compound	space group	system	method	remark	result	observed
TiAuGa	P-6m2	-	PBEsol+DMFT	-	largest screened d-shell local moment in the paramagnetic phase 0.401 Bohr magnetons; largest instantaneous d-electron local moment 1.687 Bohr magnetons; m*/m_band 1.341	-
NbMoCu3Al3	Pmm2	-2.4% uniaxial strain along [001]	PBEsol	-	DOS within ~0.2 eV of EF 0.579 states/eV per atom	-
CdI2-type hafnium(IV) selenide	-	-	LDA	-	calculated direct band gap 1.318 eV	smallest direct gap = 2.02 eV (1T, reflectivity)
Mo2Ni	I4/mcm	+1.6% biaxial strain parallel to (001)	SOGGA	-	calculated energy band gap 0.0 eV	-
RhPtAgAl	F-43m	-	r2SCAN+SOC	-	DOS within ~0.2 eV of EF 0.597 states/eV per atom; ⟨vF⟩ 4.151 10⁵ m/s	-
Pb5Ge3O8	I4mm	-	revPBE0	-	589 nm reflectivity 18.55 %; refractive index at 589 nm 2.513; extinction coefficient at 589 nm 0.000; refractive index at 193 nm 2.173; extinction coefficient at 193 nm 1.579	-
SnGe4Si7	P3m1	-	r2SCAN	-	E_f 0.1 eV atom⁻¹	-
Pt5NiAu4	P4/mmm	-	TASK	-	magnetization M 0.2 μB per atom	-
K4ThS4	C2/m	-	HSE06	-	mean first-shell distance ⟨R⟩ for the S site 3.018 Å	-
MnP-type WP	Pnma	+3.6% shear strain between [001] and [100]	r2SCAN	-	mean NN distance 2.450 Å; minimum distance from W to its nearest neighbors 2.424 Å; maximum first-shell bond length around tungsten 2.588 Å	-
Co3AgAl4	Im-3m	-	r2SCAN	-	magnetization M 0.3 μB per atom	-
In7Te10	R32	+1.5% biaxial strain parallel to (0001), zero out-of-plane strain	r2SCANh	-	calculated energy band gap 1.8 eV	-
VSCl	C2/m	-2.4% uniaxial strain along [010]	rev-vdW-DF2	-	total energy per atom referenced to zero strain 4.145 meV atom⁻¹; applied uniaxial stress (σ > 0 for tension) -2.622 GPa	-
WCo5	Cmmm	with the lattice vectors of MnCo5	PBEsol	-	magnetization M 0.5 μB per atom	-
Si7Ge2Sn5	R3m	at p = 1 GPa	SOGGA11	-	mean atomic volume 25 Å³ per atom	-
PtNi5	P-62m	-	r2SCAN	-	magnetization M 0.7 μB per atom	-
Li7Au2	P-31m	-	MACE-MPA-0 (machine-learned potential)	-	elastic constant C44 7.52 GPa; ν (Hill average) 0.394; longitudinal wave speed cL in a polycrystal 2.777 km s⁻¹; transverse elastic wave velocity in the polycrystal 1.162 km s⁻¹; Debye temperature (elastic) 151.5 K	-
TiSeSN3Cl2	P-1	-	r2SCAN+rVV10	-	E_f -0.5 eV atom⁻¹	-
Mo2Co5Rh	Amm2	+1% biaxial strain in the (010) plane	PET-OMat-S (machine-learned potential)	-	total energy per atom referenced to zero strain 3.193 meV atom⁻¹; mean in-plane normal stress in the tension-positive convention 4.216 GPa	-
RhSn4	P3121	at p = 1.5 GPa	r2SCAN	-	unit-cell edge length a 6.791 Å; lattice parameter c 8.610 Å; density ρ 8.370 g/cm3; mean NN distance 2.749 Å; minimum distance from Rh to its nearest neighbors 2.717 Å; maximum first-shell bond length around rhodium 2.842 Å	RhSn4 (P3121) at ambient pressure: a = 6.774, c = 8.614 Å (single crystal, single-crystal X-ray diffraction)
Mg3CuO4	R-3m	-	r2SCAN	-	mean atomic volume 9 Å³ per atom	-
Ti2WAl2	C2/m	+2.4% biaxial strain parallel to (001)	HSE06	-	calculated energy band gap 0.0 eV	-
LaSb	P4/mmm	-	HSE06	doubtful: it relaxed to a cell whose proportions differ from the given one's by over 8%	E_f -1.2 eV atom⁻¹	LaSb (Fm-3m): formation enthalpy = -261.1 kJ/mol, or -1.353 eV/atom (300 K, direct-reaction isoperibol calorimetry)
C52H46S4	P-1	-	rVV10	without LO-TO splitting	highest optical phonon frequency at Γ 3120 1/cm	-